Relaxed structures from a DFT study of Re on Zn's site in ZnS (F-43m)

They can include metastable forms and reference structures, such as a clean host or a free molecule. Learned potentials proposed many of the starting structures, and made any amorphous part.

A periodic cell (ReS64Zn63, charge +3, atomic moments summing to 1.7 μB), relaxed in r2SCAN:
128
Lattice="-10.7802 0 10.7802 0 10.7802 10.7802 -10.7802 10.7802 0" pbc="T T T"
Zn -5.389 5.391 0.007
Zn -2.796 2.798 0.111
Zn -7.99 7.991 0.102
Zn -5.418 2.715 2.714
Zn -8.068 5.368 2.712
Zn -2.715 5.422 2.714
Zn -5.365 8.07 2.713
Zn -2.791 0.105 2.791
Zn -0.11 2.798 2.795
Zn -10.678 7.99 2.792
Zn -7.986 10.675 2.794
S -4.041 4.041 4.041
S -6.738 6.737 4.043
S -9.437 9.437 4.066
S -12.123 12.123 4.067
Zn -5.39 0.01 5.39
Zn -8.068 2.716 5.362
Zn -2.714 2.715 5.417
Zn -10.774 5.39 5.391
Zn -5.39 5.39 5.39
Zn -0.008 5.391 5.389
Zn -13.47 8.091 5.413
Zn -8.068 8.07 5.416
Zn -2.714 8.07 5.364
Zn -10.78 10.783 5.439
Zn -5.39 10.776 5.39
Zn -8.089 13.472 5.413
S -6.74 4.041 6.739
S -9.442 6.738 6.736
S -4.042 6.738 6.738
S -12.129 9.431 6.745
S -6.736 9.44 6.736
S -14.823 12.118 6.738
S -9.43 12.13 6.746
S -12.119 14.823 6.738
Zn -7.988 0.106 7.988
Zn -10.67 2.797 7.985
Zn -0.103 7.99 7.989
Zn -2.795 10.673 7.985
Zn -5.363 2.715 8.066
Zn -13.472 5.416 8.089
Zn -8.067 5.422 8.066
Zn -2.712 5.368 8.068
Zn -16.148 8.092 8.09
Zn -10.775 8.095 8.093
Zn -5.417 8.069 8.067
Zn -13.467 10.786 8.094
Zn -8.092 10.776 8.092
Zn -10.786 13.469 8.092
Zn -5.414 13.473 8.089
Zn -8.091 16.151 8.09
S -9.437 4.068 9.436
S -12.13 6.746 9.431
S -6.737 6.737 9.441
S -14.815 9.431 9.432
S -9.434 9.434 9.434
S -4.067 9.436 9.437
S -17.493 12.123 9.437
S -12.126 12.125 9.435
S -6.746 12.13 9.43
S -14.823 14.823 9.441
S -9.43 14.814 9.43
S -12.122 17.494 9.438
Zn -7.985 2.797 10.67
Zn -2.79 7.992 10.678
Zn -10.781 5.444 10.78
Zn -5.391 5.392 10.773
Zn -13.468 8.095 10.785
Zn -8.093 8.095 10.775
Zn -16.121 10.783 10.781
Zn -10.78 10.781 10.78
Zn -5.44 10.783 10.779
Zn -13.468 13.469 10.775
Zn -8.093 13.47 10.785
Zn -10.78 16.122 10.78
Re -10.777 21.544 10.782
S -12.124 4.068 12.124
S -14.824 6.738 12.119
S -9.431 6.746 12.13
S -17.494 9.437 12.123
S -12.127 9.434 12.126
S -6.745 9.431 12.129
S -20.275 12.071 12.064
S -14.814 12.13 12.131
S -9.435 12.126 12.126
S -4.067 12.123 12.124
S -17.522 14.819 12.14
S -12.13 14.814 12.13
S -6.738 14.824 12.12
S -14.82 17.52 12.139
S -9.438 17.494 12.122
S -12.084 20.261 12.082
Zn -8.089 5.416 13.471
Zn -10.786 8.095 13.467
Zn -5.413 8.092 13.47
Zn -13.469 10.776 13.468
Zn -8.094 10.786 13.466
Zn -16.148 13.473 13.471
Zn -10.775 13.469 13.468
Zn -13.47 16.151 13.47
S -12.119 6.738 14.824
S -14.824 9.44 14.824
S -9.432 9.431 14.816
S -17.521 12.14 14.819
S -12.131 12.129 14.814
S -6.738 12.118 14.823
S -20.2 14.819 14.819
S -14.824 14.825 14.823
S -9.441 14.824 14.823
S -17.516 17.517 14.825
S -12.139 17.519 14.821
S -14.82 20.201 14.82
Zn -8.091 8.092 16.147
Zn -10.781 10.783 16.12
Zn -13.472 13.473 16.146
Zn -16.171 16.172 16.17
S -12.124 9.437 17.494
S -14.818 12.141 17.522
S -9.437 12.123 17.493
S -17.517 14.825 17.518
S -12.141 14.818 17.523
S -20.202 17.52 17.52
S -14.825 17.517 17.516
S -17.52 20.201 17.52
S -14.819 14.818 20.199
S -17.52 17.52 20.202
S -12.061 12.066 20.282
S -20.257 20.261 20.257

A periodic cell (ReS64Zn63, charge +1), relaxed in r2SCAN:
128
Lattice="-10.7802 0 10.7802 0 10.7802 10.7802 -10.7802 10.7802 0" pbc="T T T"
Zn -2.721 2.726 0.032
Zn -5.39 5.39 0.008
Zn -8.053 8.059 0.033
Zn -2.719 0.029 2.72
Zn -5.396 2.7 2.701
Zn -0.03 2.727 2.719
Zn -8.081 5.385 2.7
Zn -2.701 5.399 2.701
Zn -10.748 8.057 2.73
Zn -5.384 8.081 2.701
Zn -8.055 10.757 2.727
S -4.041 4.04 4.042
S -6.738 6.737 4.042
S -9.432 9.437 4.048
S -12.123 12.125 4.046
Zn -5.39 0.008 5.39
Zn -8.081 2.7 5.386
Zn -2.7 2.701 5.396
Zn -10.773 5.39 5.391
Zn -5.39 5.391 5.39
Zn -0.008 5.391 5.39
Zn -13.473 8.089 5.399
Zn -8.079 8.081 5.397
Zn -2.701 8.082 5.385
Zn -10.78 10.783 5.407
Zn -5.39 10.775 5.391
Zn -8.088 13.476 5.399
S -6.738 4.041 6.739
S -9.434 6.738 6.739
S -4.041 6.737 6.739
S -12.128 9.432 6.74
S -6.739 9.433 6.74
S -14.822 12.126 6.739
S -9.431 12.128 6.741
S -12.127 14.819 6.74
Zn -8.06 0.03 8.06
Zn -10.751 2.726 8.063
Zn -5.385 2.7 8.08
Zn -13.474 5.4 8.087
Zn -8.079 5.398 8.079
Zn -2.7 5.385 8.081
Zn -16.162 8.089 8.088
Zn -10.778 8.09 8.088
Zn -5.397 8.081 8.08
Zn -0.031 8.061 8.055
Zn -13.473 10.784 8.088
Zn -8.088 10.78 8.089
Zn -2.726 10.756 8.057
Zn -10.782 13.473 8.089
Zn -5.399 13.476 8.088
Zn -8.089 16.164 8.089
S -9.436 4.05 9.437
S -12.13 6.74 9.431
S -6.739 6.738 9.434
S -14.821 9.432 9.433
S -9.433 9.432 9.434
S -4.048 9.436 9.434
S -17.515 12.124 9.438
S -12.127 12.126 9.434
S -6.74 12.128 9.432
S -14.821 14.819 9.434
S -9.433 14.82 9.434
S -12.125 17.515 9.436
Zn -8.061 2.727 10.751
Zn -10.781 5.413 10.78
Zn -5.39 5.391 10.773
Zn -13.473 8.09 10.783
Zn -8.088 8.09 10.778
Zn -2.725 8.061 10.75
Zn -16.154 10.783 10.781
Zn -10.78 10.782 10.781
Zn -5.407 10.783 10.78
Zn -13.472 13.474 10.778
Zn -8.089 13.473 10.782
Zn -10.781 16.157 10.78
Re -10.781 21.551 10.783
S -12.125 4.05 12.125
S -14.822 6.739 12.128
S -9.431 6.741 12.13
S -17.514 9.437 12.129
S -12.127 9.432 12.128
S -6.739 9.432 12.129
S -20.239 12.102 12.102
S -14.82 12.128 12.13
S -9.433 12.126 12.128
S -4.046 12.124 12.125
S -17.521 14.819 12.132
S -12.128 14.82 12.129
S -6.739 14.819 12.128
S -14.819 17.521 12.131
S -9.434 17.514 12.126
S -12.103 20.232 12.106
Zn -8.087 5.4 13.474
Zn -10.783 8.09 13.473
Zn -5.398 8.089 13.473
Zn -13.472 10.78 13.472
Zn -8.088 10.784 13.473
Zn -16.162 13.476 13.473
Zn -10.778 13.474 13.472
Zn -13.473 16.164 13.472
S -12.127 6.739 14.823
S -14.821 9.433 14.822
S -9.432 9.432 14.822
S -17.52 12.135 14.822
S -12.129 12.128 14.821
S -6.739 12.126 14.823
S -20.209 14.819 14.82
S -14.822 14.824 14.823
S -9.433 14.819 14.822
S -17.518 17.518 14.824
S -12.132 17.519 14.821
S -14.818 20.21 14.819
Zn -8.088 8.089 16.163
Zn -10.782 10.783 16.154
Zn -13.473 13.476 16.162
Zn -16.171 16.173 16.17
S -12.128 9.437 17.515
S -14.82 12.135 17.522
S -9.438 12.124 17.516
S -17.518 14.824 17.519
S -12.132 14.818 17.523
S -20.21 17.52 17.522
S -14.823 17.517 17.518
S -17.521 20.211 17.522
S -12.101 12.101 20.242
S -14.819 14.818 20.21
S -17.52 17.52 20.211
S -20.236 20.234 20.238

A periodic cell (ReS64Zn63, charge -1, atomic moments summing to 1.4 μB), relaxed in r2SCAN:
128
Lattice="-10.7802 0 10.7802 0 10.7802 10.7802 -10.7802 10.7802 0" pbc="T T T"
S -4.042 4.033 4.041
S -6.736 6.732 4.044
S -9.431 9.428 4.036
S -12.124 12.122 4.026
Zn -5.39 5.385 5.39
Zn -8.091 8.093 5.381
Zn -10.779 10.779 5.368
Zn -13.465 13.459 5.376
S -6.738 4.033 6.739
S -9.432 6.734 6.733
S -4.044 6.733 6.737
S -12.127 9.432 6.735
S -6.733 9.428 6.734
S -14.826 12.125 6.736
S -9.433 12.121 6.734
S -12.128 14.816 6.731
Zn -8.088 5.387 8.088
Zn -10.781 8.082 8.08
Zn -5.38 8.095 8.093
Zn -13.479 10.779 8.082
Zn -8.081 10.779 8.08
Zn -16.188 13.457 8.098
Zn -10.777 13.476 8.081
Zn -13.476 16.165 8.086
Zn -10.772 18.868 8.103
S -9.429 4.046 9.43
S -12.127 6.736 9.433
S -6.732 6.735 9.432
S -14.827 9.433 9.435
S -9.431 9.429 9.432
S -4.031 9.428 9.433
S -17.54 12.12 9.437
S -12.128 12.125 9.432
S -6.734 12.121 9.433
S -14.831 14.815 9.433
S -9.431 14.819 9.431
S -12.135 17.5 9.426
Re -10.78 0.072 10.778
Zn -10.78 5.378 10.78
Zn -13.481 8.082 10.779
Zn -8.08 8.083 10.78
Zn -16.195 10.779 10.781
Zn -10.781 10.779 10.78
Zn -5.367 10.779 10.777
Zn -18.873 13.483 10.804
Zn -13.48 13.476 10.783
Zn -8.081 13.476 10.777
Zn -16.167 16.173 10.789
Zn -10.781 16.181 10.779
Zn -13.447 18.875 10.795
Zn -8.114 18.873 10.765
S -12.132 4.046 12.13
S -14.829 6.735 12.128
S -9.433 6.737 12.127
S -17.53 9.428 12.126
S -12.129 9.429 12.128
S -6.734 9.433 12.125
S -14.827 12.121 12.127
S -9.432 12.124 12.128
S -4.022 12.12 12.123
S -17.506 14.834 12.136
S -12.13 14.819 12.128
S -6.73 14.815 12.127
S -14.824 17.515 12.129
S -9.426 17.499 12.134
S -12.065 20.2 12.076
S -20.188 12.163 12.161
Zn -13.425 21.514 13.428
Zn -13.474 5.387 13.472
Zn -16.182 8.095 13.467
Zn -10.78 8.083 13.48
Zn -18.877 10.797 13.465
Zn -13.481 10.78 13.479
Zn -8.082 10.779 13.477
Zn -21.541 13.486 13.473
Zn -16.173 13.476 13.479
Zn -10.784 13.476 13.478
Zn -5.373 13.457 13.462
Zn -18.862 16.173 13.478
Zn -13.478 16.175 13.477
Zn -8.085 16.166 13.473
Zn -16.164 18.865 13.473
Zn -10.79 18.868 13.456
S -12.129 6.734 14.827
S -14.828 9.429 14.826
S -9.434 9.433 14.825
S -17.51 12.133 14.831
S -12.128 12.121 14.825
S -6.735 12.124 14.824
S -20.204 14.835 14.836
S -14.823 14.823 14.822
S -9.433 14.815 14.828
S -17.514 17.524 14.825
S -12.13 17.513 14.825
S -14.815 20.215 14.815
Zn -13.47 8.093 16.178
Zn -16.171 10.793 16.17
Zn -10.783 10.779 16.191
Zn -18.861 13.476 16.168
Zn -13.481 13.476 16.171
Zn -8.096 13.459 16.184
Zn -21.553 16.172 16.173
Zn -16.171 16.171 16.17
Zn -10.789 16.173 16.166
Zn -18.867 18.864 16.175
Zn -13.475 18.864 16.164
Zn -16.17 21.55 16.17
S -12.13 9.427 17.524
S -14.832 12.133 17.509
S -9.436 12.121 17.534
S -17.518 14.824 17.518
S -12.139 14.835 17.504
S -20.211 17.512 17.514
S -14.827 17.524 17.515
S -17.526 20.215 17.524
Zn -13.465 10.798 18.874
Zn -16.169 13.476 18.86
Zn -10.802 13.487 18.866
Zn -18.864 16.175 18.862
Zn -13.48 16.174 18.861
Zn -16.178 18.865 18.866
Zn -18.915 21.513 18.911
S -12.155 12.164 20.179
S -14.836 14.834 20.203
S -17.518 17.515 20.211
S -20.275 20.198 20.263
Zn -13.47 13.484 21.536
Zn -16.175 16.173 21.55

A periodic cell (ReS64Zn63, charge -2, atomic moments summing to 2.4 μB), relaxed in r2SCAN:
128
Lattice="-10.7802 0 10.7802 0 10.7802 10.7802 -10.7802 10.7802 0" pbc="T T T"
Zn -5.402 8.091 2.688
Zn -8.104 10.778 2.703
S -4.043 4.046 4.041
S -6.742 6.736 4.042
S -9.45 9.419 4.043
S -12.129 12.124 4.035
Zn -2.692 2.688 5.377
Zn -5.391 5.392 5.386
Zn -0.002 5.391 5.388
Zn -8.111 8.08 5.385
Zn -10.786 10.78 5.38
S -6.728 4.046 6.731
S -9.442 6.733 6.728
S -4.043 6.735 6.731
S -12.127 9.426 6.741
S -6.75 9.424 6.728
S -14.817 12.128 6.734
S -9.434 12.125 6.736
S -12.135 14.819 6.739
Zn -5.39 2.695 8.086
Zn -8.086 5.401 8.075
Zn -2.691 5.403 8.092
Zn -10.785 8.063 8.087
Zn -5.406 8.074 8.085
Zn -2.794 10.737 8.053
Zn -13.477 10.774 8.082
Zn -8.086 10.776 8.084
Zn -10.781 13.476 8.084
Zn -10.149 1.977 8.817
S -12.137 6.723 9.433
S -6.735 6.735 9.435
S -14.819 9.425 9.434
S -9.438 9.426 9.433
S -4.085 9.385 9.446
S -17.489 12.126 9.43
S -12.13 12.125 9.434
S -6.745 12.124 9.433
S -14.815 14.824 9.431
S -9.434 14.82 9.434
S -12.128 17.522 9.435
S -9.364 4.105 9.464
Re -10.745 0.277 10.527
Zn -10.78 5.368 10.767
Zn -13.473 8.074 10.774
Zn -8.09 8.075 10.783
Zn -16.175 10.779 10.782
Zn -10.781 10.779 10.782
Zn -5.39 10.776 10.783
Zn -18.86 13.472 10.815
Zn -13.477 13.478 10.787
Zn -8.085 13.475 10.785
Zn -2.789 13.487 10.805
Zn -16.152 16.189 10.79
Zn -10.785 16.179 10.782
Zn -13.432 18.909 10.817
Zn -8.116 18.863 10.774
S -12.142 4.029 12.117
S -14.829 6.738 12.131
S -9.439 6.733 12.134
S -17.525 9.427 12.126
S -12.133 9.432 12.129
S -6.749 9.423 12.134
S -14.819 12.124 12.135
S -9.438 12.126 12.133
S -17.476 14.841 12.143
S -12.127 14.817 12.134
S -6.75 14.83 12.136
S -14.808 17.524 12.136
S -9.45 17.516 12.139
S -12.077 20.276 12.062
S -20.161 12.144 12.18
S -4.083 12.111 12.17
Zn -10.774 2.674 13.445
Zn -10.842 18.903 13.438
Zn -13.432 21.522 13.432
Zn -13.468 5.382 13.46
Zn -10.776 8.087 13.476
Zn -13.47 10.789 13.491
Zn -8.088 10.778 13.486
Zn -16.157 13.487 13.493
Zn -10.784 13.474 13.499
Zn -5.405 13.474 13.486
Zn -18.859 16.165 13.472
Zn -13.477 16.173 13.492
Zn -8.111 16.175 13.482
Zn -16.166 18.863 13.479
S -12.134 6.735 14.818
S -14.829 9.427 14.819
S -9.439 9.428 14.828
S -17.523 12.133 14.819
S -12.134 12.128 14.84
S -6.737 12.125 14.825
S -20.225 14.83 14.819
S -14.807 14.814 14.84
S -9.443 14.832 14.829
S -17.515 17.512 14.825
S -12.125 17.516 14.824
S -14.809 20.205 14.816
Zn -13.471 8.092 16.171
Zn -16.192 10.79 16.151
Zn -10.776 10.799 16.199
Zn -18.873 13.483 16.156
Zn -8.09 13.483 16.163
Zn -10.85 16.124 16.222
Zn -16.162 16.168 16.173
Zn -18.859 18.868 16.173
Zn -13.478 18.85 16.168
Zn -16.153 21.551 16.152
Zn -13.425 13.525 16.25
S -12.139 9.43 17.52
S -14.872 12.133 17.478
S -9.361 12.096 17.467
S -17.534 14.823 17.514
S -20.221 17.516 17.507
S -14.808 17.5 17.524
S -17.473 20.192 17.496
S -12.046 14.749 17.594
Zn -13.425 16.095 18.818
Zn -16.17 13.479 18.862
Zn -18.871 16.182 18.859
Zn -16.156 18.846 18.855
Zn -21.55 18.889 18.884
Zn -18.854 21.519 18.867
S -12.452 12.181 20.136
S -14.871 14.86 20.206
S -17.525 17.521 20.208
S -20.176 20.174 20.193
Zn -16.192 16.189 21.551

A periodic cell (ReS64Zn63, atomic moments summing to 0.7 μB), relaxed in r2SCAN:
128
Lattice="-10.7802 0 10.7802 0 10.7802 10.7802 -10.7802 10.7802 0" pbc="T T T"
Zn -2.69 0.001 2.691
Zn -8.086 5.392 2.693
Zn -2.687 5.372 2.687
Zn -10.782 8.102 2.689
Zn -5.384 8.074 2.689
Zn -10.765 13.466 2.705
Zn -8.027 10.75 2.754
S -4.041 4.033 4.044
S -6.736 6.734 4.044
S -12.12 12.121 4.045
S -9.429 9.425 4.052
Zn -5.39 -0.001 5.39
Zn -5.39 5.388 5.39
Zn -13.476 8.088 5.392
Zn -8.091 8.074 5.397
Zn -2.689 8.074 5.384
Zn -10.775 10.779 5.394
Zn -5.391 10.768 5.389
Zn -13.472 13.471 5.39
Zn -8.084 13.477 5.394
S -6.737 4.033 6.738
S -9.436 6.721 6.745
S -4.042 6.734 6.737
S -12.126 9.429 6.74
S -6.736 9.418 6.738
S -14.822 12.123 6.739
S -9.429 12.126 6.74
S -12.125 14.82 6.739
Zn -2.758 10.747 8.022
Zn -8.089 0.001 8.09
Zn -8.092 5.372 8.093
Zn -16.169 8.088 8.085
Zn -10.78 8.083 8.086
Zn -5.395 8.074 8.091
Zn -13.474 10.78 8.086
Zn -8.082 10.777 8.082
Zn -16.171 13.472 8.088
Zn -10.778 13.475 8.086
Zn -5.395 13.479 8.082
Zn -13.472 16.175 8.088
Zn -8.086 16.17 8.085
S -9.439 4.014 9.438
S -12.127 6.728 9.434
S -6.744 6.722 9.438
S -14.821 9.429 9.435
S -9.431 9.429 9.432
S -4.046 9.423 9.432
S -17.516 12.122 9.441
S -12.126 12.124 9.434
S -6.738 12.126 9.429
S -14.822 14.82 9.435
S -9.433 14.821 9.435
S -12.126 17.525 9.435
Re -10.801 0.119 10.759
Zn -10.781 5.38 10.779
Zn -18.874 8.104 10.776
Zn -13.474 8.083 10.78
Zn -8.086 8.084 10.78
Zn -16.168 10.779 10.786
Zn -10.78 10.779 10.78
Zn -5.392 10.779 10.774
Zn -18.859 13.464 10.797
Zn -13.474 13.475 10.782
Zn -8.085 13.475 10.779
Zn -2.718 13.478 10.765
Zn -16.162 16.175 10.786
Zn -10.779 16.178 10.781
Zn -13.456 18.89 10.792
S -12.122 4.014 12.121
S -14.815 6.721 12.124
S -9.434 6.728 12.126
S -17.51 9.424 12.131
S -12.128 9.429 12.129
S -6.738 9.43 12.126
S -14.82 12.125 12.131
S -9.433 12.124 12.127
S -4.045 12.122 12.122
S -17.518 14.821 12.129
S -12.126 14.821 12.127
S -6.737 14.82 12.126
S -14.811 17.528 12.131
S -9.431 17.523 12.129
S -12.071 20.276 12.09
S -20.159 12.067 12.185
Zn -8.083 5.393 13.477
Zn -10.78 8.083 13.474
Zn -5.392 8.087 13.475
Zn -13.478 10.777 13.478
Zn -8.086 10.78 13.474
Zn -16.167 13.477 13.476
Zn -10.781 13.475 13.475
Zn -5.39 13.473 13.474
Zn -13.475 16.169 13.474
S -12.122 6.722 14.816
S -14.822 9.418 14.824
S -9.434 9.429 14.821
S -17.492 12.141 14.848
S -12.131 12.126 14.822
S -6.737 12.122 14.822
S -20.21 14.822 14.824
S -14.823 14.824 14.821
S -9.434 14.82 14.823
S -17.516 17.517 14.824
S -12.134 17.526 14.814
S -14.817 20.213 14.817
Zn -8.085 8.087 16.168
Zn -10.786 10.779 16.167
Zn -13.479 13.479 16.165
Zn -8.086 13.472 16.17
Zn -21.555 16.175 16.178
Zn -16.171 16.17 16.17
Zn -10.786 16.177 16.16
S -12.128 9.423 17.512
S -14.85 12.14 17.49
S -9.438 12.121 17.514
S -17.52 14.824 17.518
S -12.134 14.829 17.51
S -20.209 17.528 17.53
S -14.826 17.518 17.515
S -17.524 20.213 17.524
Zn -10.793 13.477 18.84
Zn -13.48 16.176 18.861
Zn -21.551 18.888 18.882
S -12.207 12.108 20.131
S -14.831 14.83 20.207
S -17.528 17.527 20.207
S -20.253 20.275 20.266
Zn -16.181 16.178 21.554

A periodic cell (ReS64Zn63, charge +2, atomic moments summing to 0.9 μB), relaxed in r2SCAN:
128
Lattice="-10.7802 0 10.7802 0 10.7802 10.7802 -10.7802 10.7802 0" pbc="T T T"
Zn -5.388 5.389 0.009
Zn -2.741 2.743 0.059
Zn -8.031 8.033 0.06
Zn -5.403 2.703 2.705
Zn -8.078 5.378 2.706
Zn -2.704 5.406 2.707
Zn -5.378 8.079 2.707
Zn -2.756 0.064 2.756
Zn -0.071 2.761 2.761
Zn -10.721 8.03 2.752
Zn -8.028 10.719 2.754
S -4.04 4.038 4.042
S -6.739 6.737 4.043
S -9.441 9.439 4.051
S -12.121 12.118 4.053
Zn -5.391 0.006 5.39
Zn -8.078 2.702 5.378
Zn -2.703 2.702 5.401
Zn -10.775 5.39 5.39
Zn -5.39 5.389 5.39
Zn -0.006 5.391 5.39
Zn -13.472 8.087 5.403
Zn -8.079 8.079 5.399
Zn -2.702 8.079 5.381
Zn -10.78 10.781 5.426
Zn -5.39 10.776 5.39
Zn -8.088 13.472 5.403
S -6.741 4.038 6.738
S -9.438 6.737 6.734
S -4.041 6.737 6.737
S -12.13 9.429 6.742
S -6.738 9.436 6.734
S -14.823 12.121 6.735
S -9.43 12.128 6.743
S -12.123 14.821 6.735
Zn -8.025 0.063 8.024
Zn -10.708 2.762 8.018
Zn -0.061 8.029 8.027
Zn -2.753 10.718 8.025
Zn -5.378 2.703 8.074
Zn -13.476 5.404 8.09
Zn -8.077 5.407 8.072
Zn -2.703 5.378 8.073
Zn -16.157 8.085 8.091
Zn -10.778 8.088 8.089
Zn -5.403 8.079 8.072
Zn -13.473 10.784 8.089
Zn -8.088 10.777 8.089
Zn -10.784 13.473 8.089
Zn -5.403 13.476 8.091
Zn -8.085 16.157 8.091
S -9.437 4.055 9.434
S -12.13 6.739 9.431
S -6.737 6.737 9.433
S -14.82 9.428 9.432
S -9.433 9.431 9.432
S -4.054 9.438 9.433
S -17.507 12.121 9.435
S -12.127 12.125 9.433
S -6.741 12.128 9.431
S -14.823 14.821 9.434
S -9.43 14.818 9.432
S -12.122 17.505 9.434
Zn -8.039 2.743 10.721
Zn -2.748 8.034 10.72
Zn -10.781 5.423 10.78
Zn -5.392 5.389 10.77
Zn -13.472 8.088 10.784
Zn -8.089 8.089 10.776
Zn -16.14 10.782 10.779
Zn -10.78 10.78 10.78
Zn -5.421 10.782 10.78
Zn -13.473 13.472 10.775
Zn -8.088 13.473 10.784
Zn -10.78 16.14 10.78
Re -10.778 21.548 10.781
S -12.124 4.055 12.126
S -14.823 6.737 12.127
S -9.43 6.739 12.129
S -17.506 9.438 12.127
S -12.127 9.431 12.128
S -6.741 9.429 12.128
S -20.256 12.097 12.07
S -14.819 12.128 12.129
S -9.433 12.125 12.127
S -4.053 12.121 12.126
S -17.523 14.816 12.129
S -12.13 14.818 12.129
S -6.737 14.822 12.127
S -14.821 17.517 12.129
S -9.439 17.505 12.127
S -12.106 20.244 12.073
Zn -8.085 5.404 13.469
Zn -10.783 8.089 13.471
Zn -5.404 8.086 13.469
Zn -13.473 10.777 13.471
Zn -8.088 10.784 13.471
Zn -16.158 13.476 13.469
Zn -10.777 13.473 13.47
Zn -13.475 16.158 13.47
S -12.123 6.737 14.826
S -14.823 9.435 14.826
S -9.431 9.429 14.818
S -17.522 12.136 14.817
S -12.13 12.128 14.817
S -6.737 12.121 14.825
S -20.203 14.819 14.819
S -14.824 14.821 14.823
S -9.437 14.821 14.825
S -17.518 17.516 14.824
S -12.135 17.519 14.816
S -14.821 20.202 14.819
Zn -10.781 10.782 16.134
Zn -8.089 8.088 16.156
Zn -13.473 13.473 16.156
Zn -16.171 16.171 16.17
S -12.12 9.439 17.509
S -14.819 12.137 17.524
S -9.439 12.118 17.507
S -17.517 14.821 17.517
S -12.138 14.818 17.522
S -20.205 17.518 17.524
S -14.823 17.516 17.516
S -17.52 20.201 17.522
S -14.817 14.815 20.212
S -17.52 17.517 20.212
S -12.083 12.093 20.273
S -20.236 20.242 20.267

A periodic cell (ReS27Zn26, charge -2, atomic moments summing to 2.6 μB), relaxed in r2SCAN with forces of up to 0.13 eV/Å left:
54
Lattice="-8.0852 0 8.0852 0 8.0852 8.0852 -8.0852 8.0852 0" pbc="T T T"
Zn -5.98 7.582 2.123
Zn -5.37 2.71 2.709
Zn -10.693 8.074 2.664
Zn -0.063 2.865 2.877
S -4.016 4.056 4.067
S -6.774 6.657 4.091
S -9.429 9.447 4.091
Zn -10.743 5.368 5.377
Zn -5.34 5.43 5.432
Zn -8.053 8.096 5.399
Zn -10.744 10.822 5.431
S -6.743 4.081 6.695
S -9.405 6.723 6.747
S -12.051 9.386 6.664
S -6.708 9.443 6.747
S -3.985 6.757 6.765
S -9.41 12.168 6.773
Zn -5.93 2.102 7.601
Zn -10.703 2.676 8.089
Zn -8.044 5.393 8.11
Zn -10.763 8.094 8.09
Zn -5.36 8.091 8.09
Zn -8.081 10.786 8.092
Zn -10.772 13.494 8.201
Re -15.695 8.475 8.449
S -12.069 6.688 9.403
S -9.427 9.435 9.446
S -12.147 12.095 9.357
S -6.715 12.126 9.436
S -9.341 14.862 9.398
S -9.434 4.087 9.472
S -6.703 6.74 9.46
S -4.006 9.438 9.453
S -14.575 9.856 9.919
Zn -13.395 13.408 10.744
Zn -10.76 5.447 10.829
Zn -8.076 8.099 10.792
Zn -10.916 10.779 10.778
Zn -8.145 13.454 10.781
S -12.142 9.374 12.114
S -6.707 9.43 12.14
S -9.452 12.068 12.108
S -12.062 14.804 12.091
S -9.413 6.773 12.179
S -14.783 12.247 12.254
Zn -13.397 10.754 13.415
Zn -13.433 16.103 13.446
Zn -10.771 8.216 13.498
Zn -8.121 10.768 13.499
Zn -16.139 13.583 13.578
S -12.071 12.093 14.828
S -9.354 9.386 14.898
S -14.78 14.879 14.88
Zn -13.442 13.464 16.116

A periodic cell (ReS27Zn26, charge +3, net moment 2 μB), relaxed in HSE06:
54
Lattice="-8.0852 0 8.0852 0 8.0852 8.0852 -8.0852 8.0852 0" pbc="T T T"
Zn -2.786 2.791 0.112
Zn -5.305 5.311 0.097
Zn -5.386 2.707 2.7
Zn -2.702 5.389 2.703
Zn -2.779 0.105 2.78
Zn -0.108 2.79 2.785
Zn -7.989 5.31 2.781
Zn -5.302 7.989 2.783
S -4.041 4.04 4.044
S -6.745 6.746 4.059
S -9.421 9.422 4.062
Zn -5.304 0.106 5.304
Zn -7.975 2.79 5.3
Zn -0.097 5.311 5.305
Zn -2.786 7.985 5.3
Zn -2.699 2.706 5.386
Zn -10.759 5.416 5.412
Zn -5.383 5.389 5.382
Zn -8.083 8.09 5.428
Zn -5.412 10.764 5.412
S -6.747 4.062 6.747
S -9.431 6.74 6.739
S -4.06 6.747 6.746
S -12.107 9.422 6.748
S -6.74 9.431 6.741
S -9.422 12.112 6.747
Zn -5.301 2.788 7.976
Zn -2.78 5.312 7.987
Zn -8.085 5.436 8.085
Zn -10.742 8.09 8.087
Zn -5.429 8.091 8.083
Zn -8.085 10.751 8.085
Re -8.079 16.131 8.091
S -9.422 4.062 9.424
S -12.11 6.746 9.426
S -6.738 6.741 9.432
S -14.898 9.366 9.353
S -9.43 9.432 9.431
S -4.062 9.422 9.424
S -6.746 12.112 9.425
S -9.391 14.871 9.388
S -12.128 12.125 9.452
Zn -8.087 8.091 10.741
Zn -5.411 5.416 10.758
Zn -10.759 10.764 10.758
S -9.424 6.747 12.111
S -6.747 9.422 12.11
S -12.127 9.457 12.128
S -14.802 12.125 12.128
S -9.453 12.124 12.13
S -12.126 14.804 12.128
S -12.126 12.124 14.803
S -9.348 9.356 14.912
S -14.864 14.871 14.867
